First-principles data

Q: What does r2SCAN give for a neutral Ta interstitial in RbTaP2O8 (space group C2/m) (36-atom cell, from the pure elements)?
A: The formation energy E_f is 4.69 eV.

Task: estimate the PBEsol result for MnFe2Pd4Ni5 (space group P4mm, tetragonal).
Answer: cell length a 3.711 Å and lattice constant c 10.69 Å

Q: What does r2SCAN give for In3GaAs4 (space group Pm)?
A: The theoretical gap between the highest occupied and lowest unoccupied levels is 0.114 eV.

Task: estimate the mBEEF result for a neutral P vacancy (next to 3 Al and 1 Ga) in In2GaAl3P6 (space group Pm) (24-atom cell, from the pure elements) (remark: doubtful: it includes the strain energy of another functional's geometry).
Answer: formation energy E_f 4.48 eV

Task: estimate the HSE06 result for a Sr atom occupying an Y lattice site (next to 6 Ag and 4 Au) in Y2AuAg3 (space group P4mm, tetragonal) (1 of 8 replaced).
Answer: D(E) averaged from about 0.4 eV below to about 0.4 eV above EF 0.309 states/eV per atom

Task: estimate the rVV10 result for Hf2TiSe6 (space group P-31m, trigonal) (remark: without LO-TO splitting).
Answer: highest optical phonon frequency at Γ 230 cm^-1

Task: estimate the SevenNet-0 (machine-learned potential) result for the neutral Te vacancy (4-fold site) in SrScCuTe3 (space group P21/m, monoclinic) (vs. pure elements, 24 atoms/cell).
Answer: formation energy E_f 2.14 eV

Q: What does SevenNet-l3i5 (machine-learned potential) give for vacancy-ordered double perovskite K2TiCl6?
A: The cell volume per atom is 28.0 Å^3/atom.
In experiments on K2TiCl6 (Fm-3m), the volume is 26.08 Å³/atom (diffraction).

Q: What does HSE06 give for a (100) film of LaPdSb2 (about 9 Å thick, with As for the outermost Sb)?
A: The vacuum work function is 3.71 eV.

Task: estimate the PBEsol result for a Mg atom occupying a Ti lattice site (site 3 of 3) in Ti5Ir3 (space group P4/mmm, tetragonal) (1 of 20 replaced).
Answer: ΔE_sub 1.41 eV

Q: What does r2SCAN give for the (11-20) Sc4InBiN2 surface (space group P-6m2, hexagonal) (thickness t = 6.6 Å)?
A: The surface formation energy is 1.22 J/m².

Task: estimate the PET-OMAD-S (machine-learned potential) result for TaRuRhGa (space group I-4m2).
Answer: wavenumber of the lowest-lying optical phonon at the Brillouin zone centre (negative if imaginary) 134.2 cm^-1

Q: What does PBEsol+DMFT give for WC-type MoN?
A: The largest long-lived d-shell local moment in the paramagnetic state is 0.095 μB and the largest equal-time local magnetic moment of any d shell is 1.698 μB.

Q: What does r2SCAN give for the (010) Na2CN2 surface (space group C2/m, monoclinic) (thickness t = 4.9 Å)?
A: The surface formation energy is 0.35 J/m².

Q: What does PBEsol give for the neutral Ca self-interstitial in Ca5NbN4F2 (space group Amm2, orthorhombic) (vs. pure elements, 36 atoms/cell)?
A: The formation energy E_f is 1.87 eV.

Q: What does r²SCAN+SOC give for a Ba atom occupying a Sr lattice site (next to 4 Sn and 12 Zn) in Sr2Zn5Sn3 (space group Cmm2, orthorhombic) (1 of 6 replaced) (remark: doubtful: it includes the strain energy of another functional's geometry)?
A: The ΔE_sub is -0.06 eV.

Q: What does PET-MAD-S 1.6 (machine-learned potential) give for a neutral S-on-Pt antisite (next to 6 S) in HfPt2S3Se3 (space group P3m1, trigonal) (vs. pure elements, 36 atoms/cell) (remark: doubtful: it includes the strain energy of another functional's geometry)?
A: The formation energy E_f is 3.20 eV.

Task: estimate the PBEsol+DMFT result for an ultrathin sheet of Pt3NiO8 (space group R-3m, rhombohedral) (number of layers: 1).
Answer: largest long-lived d-shell local moment in the paramagnetic state 0.153 μB and largest equal-time local magnetic moment of any d shell 1.226 μB

Q: What does HSE06+D3(BJ) give for a neutral Cl vacancy in Y2GeCl2 (space group R-3m) (35-atom cell, from the pure elements) (remark: doubtful: it includes the strain energy of another functional's geometry)?
A: The formation energy E_f is 4.75 eV.

Task: estimate the r2SCAN result for CoPd12In3 (space group P4/mmm, tetragonal).
Answer: D(E) averaged from about 0.4 eV below to about 0.4 eV above EF 0.750 states/eV per atom, spin polarization near the Fermi level -10.01 % and largest on-site spin moment 2.243 μB

Q: What does HISS give for the (110) surface of Ra2LuMoO6 (space group Fm-3m) (8.9 Å film) (remark: doubtful: it includes the strain energy of another functional's geometry)?
A: The surface formation energy is 1.06 J/m².

Task: estimate the mBEEF result for the (001) LiLaGe2 surface (space group Pnma, orthorhombic) (thickness t = 21.5 Å) (remark: doubtful: it includes the strain energy of another functional's geometry).
Answer: surface formation energy 0.92 J/m²

Q: What does HSE06 give for MgYSc2Zn4 (space group R-3m, rhombohedral)?
A: The formation enthalpy is -0.31 eV per atom.

Q: What does HISS+SOC give for the (010) MgCdSe2 surface (space group Cm, monoclinic) (thickness t = 10.6 Å)?
A: The theoretical Eg is 3.14 eV.